Simulation summary

hexagonal Mo₂VLiSe₆ (P6₃/mcm), temperature: 300 by DFT-r2SCAN => κL along c at 300 K (r2SCAN-BTE) 0.65 W/m-K
CuAlSeS (I212121) by DFT-r2SCAN => net spin moment 0.00 μB/atom
(213̄1) rhombohedral Hf₃O surface (R3̄c) by DFT-r2SCAN => γ_surf 2.18 J/m2
Ba8AgP5 (P2221) by DFT-r2SCAN => G 18 GPa, Young's modulus of elasticity 44 GPa
(0001) rhombohedral IrNaO₂ surface (R3̄m) by DFT-r2SCAN (remark: may be polar) => γ_surf 1.65 J/m2
B22P3S4 (R-3m) by MPB, on r²SCAN with the gap of HSE06 => shortest anomalous-dispersion wavelength λ_min of a waveguide 504 nm
Ta2CdC (P63/mmc) by HSE06, intrinsic part, bands filled at 300 K => HSE06 SHC -1057 ħ/e S/cm, HSE06 spin Hall conductivity with spin polarization parallel to the spin current 47 ħ/e S/cm
trigonal ScCdCuTl₂Te₄ (P3m1), temperature: 600, bands: hse06, carriers: holes, doping: 19 by phonons at Γ and the response to a field (r²SCAN) => ε_static as supplied to AMSET 22.5, effective PO phonon energy ħω_PO 14 meV
cubic ordered Ta₀.₂₅Nb₀.₇₅C (Pm3̄m) by DFT-PBEsol => ωln 27.6 meV, λL (clean limit) 35 nm, superconducting coherence length in the clean limit 61 nm, relative width of the superconducting gap distribution on the Fermi surface 27 %, λ⟨ω²⟩ 1280 meV²
Cs2NaIrF6 (Fm-3m) by DFT-r2SCAN => net spin moment 0.00 μB/atom
tetragonal ordered Ta₀.₅Nb₀.₅Ni₃ (P4/mmm) by revTPSS => net spin moment 0.00 μB/atom
fergusonite lanthanum niobate by DFT-r2SCAN => average volume per atom 13.9 Å^3/atom; vs measured: volume 13.95 Å³/atom (diffraction)
monoclinic Sn₃InSb (Cc) by r²SCAN+rVV10 => enthalpy of formation -0.02 eV/atom
tetragonal Sr₄Sb₂Se (I4̄2d) by r²SCAN+rVV10 => net spin moment 0.00 μB/atom
(001) orthorhombic CuNiMg₂GeP surface (Pmm2), spin-unpolarized by DFT-PBEsol => γ_surf 0.95 J/m2
IrPt3Cu4As (Amm2) by DFT-r2SCAN => bulk modulus B0 191 GPa
NaDy3Mn4B16 (Pm) by DFT-r2SCAN (remark: 4f moments left out) => site magnetic moment (max.) 2.03 μB, magnetization 0.00 T, abs(P(EF)) 3 %, energy advantage of parallel spin alignment over the best alternative arrangement -22 meV per magnetic atom
Zr6ReOs2 (I4/mmm) by revTPSS => net spin moment 0.00 μB/atom
sulvanite-type NbCu₃Te₄ by r²SCANh => electronic dielectric constant 8.11, minimum optical phonon frequency at q = 0 65 cm^-1, ω_max(Γ) with LO–TO splitting 269 cm^-1
monoclinic KAsS₂ (Cc) by r²SCAN+rVV10 => calculated bandgap energy 2.28 eV
cubic PuK₇B₄₈ (Pm3̄m), wavelength: 555, thickness: 200 by DFT-r2SCAN => variation of reflectance R with polarisation at 555 nm 0 points
orthorhombic ordered InAs₀.₇₅P₀.₂₅ (Pmm2) by r²SCAN, of the electrons alone, at long wavelengths => linear birefringence 0.021, refractive index (RI) 3.474
tetragonal palladium(II) oxide by Meep, on r²SCAN => extinction ratio of the wire grid at 248 nm 16.6 dB, wire-grid transmittance T at λ = 248 nm 56 %
cubic Y₄C₃ (I4̄3d) by DFT-r2SCAN => bulk modulus B0 81 GPa
Sc4HfP5 (P63/mmc) by DFT-r2SCAN => density 4.59 g/cm^3, energy relative to the most stable decomposition products 53 meV atom⁻¹, cohesion energy 5.55 eV/atom, DOS at EF 0.26 per eV per atom
magnesite (magnesium carbonate) (R3̄c) by DFT-HSE06 => calculated bandgap energy 7.18 eV
monoclinic Ni₃Mg₂O₈ (C2/m) by r²SCAN's bands fitted to HSE06's (with spin-orbit coupling) => E_CBM − E_VBM of the bands used (HSE06+SOC) 2.60 eV
MgAu2O4 (C2221), (110) surface by DFT-r2SCAN => γ_surf 1.19 J/m2
rhombohedral CrTl₂LiF₆ (R3̄m) by harmonic phonons (r²SCAN, with PBEsol+U's Born charges) => average force constant of the Li atoms from the r2SCAN meta-GGA 37 N/m, RMS displacement of Li along one axis at 298 K (r2SCAN) 0.149 Å
tetragonal Pd₆ZrSc (P4/mmm) by DFT-r2SCAN => enthalpy of formation -0.88 eV/atom
monoclinic RuZnO₄ (P2/c) by Boltzmann equation in r²SCAN => off-diagonal share of κ_lat at 300 K with the r2SCAN meta-GGA 7.00 %, average frequency-normalised phonon broadening at 300 K at the r2SCAN level 2.5 %
hexagonal MoNiN₂ (P6₃/mmc) by DFT-r2SCAN => bulk modulus B0 285 GPa